Computed values

Q: What does HISS give for Ru_Fe (site 2 of 3) in B4Co3Fe4Ni (Amm2, no. 38) (1 of 12 replaced) (remark: doubtful: the cell isn't fully relaxed)?
A: The density of states within about 0.4 eV of the Fermi level is 0.216 states/eV per atom, the spin polarisation near the Fermi level is 0.51 %, the net spin moment of the cell is 47.75 μB and the largest spin moment on one atom is 3.151 μB.

Task: estimate the DFT-HSE06 result for Mo_Ti (site 2 of 2) in Ba2LaO9Ti3 (P2/m, no. 10) (1 of 6 replaced).
Answer: density of states within about 0.4 eV of the Fermi level 0.107 states/eV per atom, spin polarisation near the Fermi level -82.49 %, net spin moment of the cell 2 μB and largest spin moment on one atom 1.622 μB

Q: What does v2-sregTM give for Al3CoCuHf3Rh (P-6, no. 174) (remark: doubtful: the average over energy may be far from the value at the Fermi level itself, and can even change the other way)?
A: The density of states within about 0.4 eV of the Fermi level is 0.408 states/eV per atom.

Q: What does DFT-PBEsol give for Ba3CaSr3 (P6_3/m, no. 176)?
A: The density of states within about 0.4 eV of the Fermi level is 1.510 states/eV per atom, the shear modulus (Hill average) is 6.32 GPa, the Young's modulus (Hill average) is 15.87 GPa, the elastic constant C11 is 19.73 GPa, the elastic constant C12 is 10.96 GPa and the elastic constant C13 is 2.42 GPa.

Task: estimate the DFT-PBEsol result for Pd4S7Se (R3, no. 146).
Answer: density of states within about 0.4 eV of the Fermi level 0.582 states/eV per atom

Task: estimate the DFT-PBEsol result for Ag_Fe in B2 CoFe (Pm-3m, no. 221) (1 of 16 replaced).
Answer: density of states within about 0.4 eV of the Fermi level 0.757 states/eV per atom, spin polarisation near the Fermi level -58.18 %, net spin moment of the cell 68.53 μB and largest spin moment on one atom 2.764 μB

Task: estimate the DFT-r2SCAN result for CoHfIrSc (F-43m, no. 216).
Answer: density of states within about 0.4 eV of the Fermi level 0.338 states/eV per atom, spin polarisation near the Fermi level 63.86 % and largest spin moment on one atom 1.482 μB

Task: estimate the DFT-PBEsol result for Sc5GeSe3S2 (Cm).
Answer: density of states within about 0.4 eV of the Fermi level 0.224 states/eV per atom, shear modulus (Hill average) 52.15 GPa, Young's modulus (Hill average) 127.6 GPa, highest zone-centre vibration of the computed cell 302.5 cm⁻¹, energy of mixing from Sc5GeSe5 and Sc5GeS5 in the C2/m structure 5.553 meV/atom and Poisson's ratio (Hill average) 0.224

Q: What does DFT-PBEsol give for a neutral Ti vacancy (site 3 of 4) in Ti4GeSb7 (Pm) (24-atom cell)?
A: The density of states within about 0.4 eV of the Fermi level is 0.505 states/eV per atom.

Q: What does vdW-DF-cx give for Ta_Hf in Co7Ge6Hf4 (Im-3m, no. 229) (1 of 8 replaced)?
A: The density of states within about 0.4 eV of the Fermi level is 0.578 states/eV per atom.

Task: estimate the DFT-r2SCAN result for MgO4V2 (R3m, no. 160).
Answer: density of states within about 0.4 eV of the Fermi level 0.336 states/eV per atom, spin polarisation near the Fermi level 99.98 % and largest spin moment on one atom 1.636 μB
Measurements on MgO4V2 (tetragonally distorted spinel, I-4m2) find an ordered moment of 0.47 μB (for V, neutron diffraction).

Q: What does DFT-PBEsol give for AgSO4 (I-4)?
A: The density of states within about 0.4 eV of the Fermi level is 0.405 states/eV per atom.

Task: estimate the DFT-r2SCAN result for Ru substituting for Nb in AlB2-type NbB2 (P6/mmm) (25% Ru).
Answer: density of states within about 0.4 eV of the Fermi level 0.303 states/eV per atom

Q: What does OFR2 give for V_O^0 in In2La6NO (Fm-3m, no. 225) (40-atom simulation cell)?
A: The density of states within about 0.4 eV of the Fermi level is 0.673 states/eV per atom.

Q: What does MS0 give for Bi_Hf in GeHf2 (I4/mcm, no. 140) (1 of 16 replaced)?
A: The density of states within about 0.4 eV of the Fermi level is 0.438 states/eV per atom.

Q: What does DFT-PBEsol give for Bi substituting for Pt in L12 TiPt3 (Pm-3m) (1 in 24)?
A: The density of states within about 0.4 eV of the Fermi level is 0.877 states/eV per atom.